Simulation summary

Q: What does HSE12 give for Cu<sub>4</sub>Si [I4/m] (uniaxial strain ∥ [110]: +0.5%)?
A: The volume per atom is 12.0 Å^3/atom.

Task: estimate the DFT-PBEsol result for LuCoGaO<sub>4</sub> [Cm] (at 6 gigapascals).
Answer: volume per atom 11.4 Å^3/atom

Task: estimate the PET-OMat-S (machine-learned potential) result for In<sub>2</sub>AgAu<sub>3</sub>Sn<sub>3</sub> [P3m1].
Answer: volume per atom 24.5 Å^3/atom

Q: What does PET-OMat-S (machine-learned potential) give for Ta3W2Nb3 [Imm2] (at 4 GPa)?
A: The volume per atom is 17.3 Å^3/atom.

Q: What does Stillinger-Weber (force field) give for ordered Cd<sub>0.4</sub>Zn<sub>0.6</sub>S<sub>0.4</sub>Te<sub>0.6</sub> [R3m] (under biaxial strain of +1% in the (0001) plane)?
A: The volume per atom is 27.1 Å^3/atom.

Q: What does DFT (r2SCAN) give for Pd<sub>2</sub>Pt<sub>4</sub>Ge<sub>3</sub> [Amm2]?
A: The volume per atom is 15.4 Å^3/atom.

Q: What does vdW-DF-cx give for SrCu [Pm-3m]?
A: The volume per atom is 24.8 Å^3/atom.

Task: estimate the DFT-PBEsol result for Sc2In3Ga2N7 [I4mm] (at 6 GPa).
Answer: volume per atom 11.1 Å^3/atom

Task: estimate the DFT (r2SCAN) result for Ta<sub>3</sub>Ni<sub>4</sub> [I4/mmm] (uniaxial strain ∥ [100]: -2%).
Answer: volume per atom 13.6 Å^3/atom

Q: What does PET-OMat-S (machine-learned potential) give for iron(III) arsenate (FeAsO<sub>4</sub>) [C2]?
A: The volume per atom is 18.7 Å^3/atom.
Measurements on FeAsO4 (P21/c) find a volume of 12.36 Å³/atom (diffraction).

Q: What does DFT (r2SCAN) give for CoRh<sub>3</sub>Bi<sub>4</sub>P<sub>4</sub> [P1] (under biaxial strain of -1% in the (100) plane)?
A: The volume per atom is 18.9 Å^3/atom.

Q: What does DFT (LDA) give for Mg<sub>6</sub>STe<sub>5</sub> [P3m1]?
A: The volume per atom is 30.3 Å^3/atom.

Q: What does HSE12 give for Zr<sub>4</sub>AsSe<sub>5</sub> [C2/m]?
A: The volume per atom is 23.4 Å^3/atom.

Q: What does BEEF-vdW give for RbPH [P1]?
A: The volume per atom is 30.4 Å^3/atom.

Task: estimate the MACE-MPA-0 (machine-learned potential) result for Ti<sub>2</sub>ZnGa<sub>3</sub> [Cmmm].
Answer: volume per atom 15.5 Å^3/atom

Task: estimate the DFT (r2SCAN) result for Ba<sub>2</sub>HfOS<sub>3</sub> [Immm].
Answer: volume per atom 24.1 Å^3/atom

Q: What does AM05 give for BiAsSe<sub>3</sub> [P2<sub>1</sub>/m]?
A: The volume per atom is 27.7 Å^3/atom.

Q: What does HSE06+D3 give for chromous bromide (CrBr<sub>2</sub>) [Cmc2<sub>1</sub>] (remark: not the ground state)?
A: The volume per atom is 28.0 Å^3/atom.

Task: estimate the DFT-PBEsol result for SrLa<sub>3</sub>Te<sub>4</sub> [Cmmm].
Answer: volume per atom 33.2 Å^3/atom

Q: What does DFT-PBEsol give for Hf2Cu2AlSiAs2 [P-4m2]?
A: The volume per atom is 15.7 Å^3/atom.

Q: What does PET-OMAD-S+D3(BJ) (machine-learned potential) give for KCaBi [P4/nmm]?
A: The volume per atom is 36.8 Å^3/atom.

Task: estimate the SevenNet-0 (machine-learned potential) result for FePd<sub>7</sub> [Fm-3m] (under biaxial strain of +1.5% in the (110) plane).
Answer: volume per atom 15.4 Å^3/atom

Task: estimate the DFT-PBEsol result for RbVN<sub>2</sub> [Fd-3m].
Answer: volume per atom 17.4 Å^3/atom

Q: What does MACE-MPA-0 (machine-learned potential) give for MgPb3Se2Te2 [Cmmm]?
A: The volume per atom is 30.7 Å^3/atom.